crystal; symmetry; case; functional; calculated bandgap [eV]; experiment
BiCa₂CdP; Cmc2₁, #36; -; LDA; 0.00; -
CrV₃; P4/nmm, #129; -; AM05; 0.00; -
BiTiZr; P4/nmm, #129; -; HSE06; 0.00; -
MgO₆Sc₂Sn; P-6m2, #187; -; M06-HF; 8.89; -
Cu2SiSe3; Cc; -; LC-ωPBE; 5.99; -
Sr4InSi3; Pmm2; -; r2SCAN; 0.00; -
B₂Cu₂S₃Se; P1, #1; C2 ordered phase, 50% dissimilar pairs; HSE06; 2.58; -
Ca2SnMg2Se5; I4mm; -; HSE06; 0.69; -
HfTi3O8; C2/m; -; LDA; 1.89; -
HfW2O8; P-3m1; +2% biaxial strain in the (0001) plane; DD-RSH-CAM; 6.48; -
montroydite (mercuric oxide); -; -2.4% uniaxial deformation along [010]; HSE06+D3(BJ); 2.09; unstrained HgO (Pnma): band gap = 2.2 eV (at an unstated temperature)
BaYSe2Cl; P4/mmm; -; HSE06; 2.14; -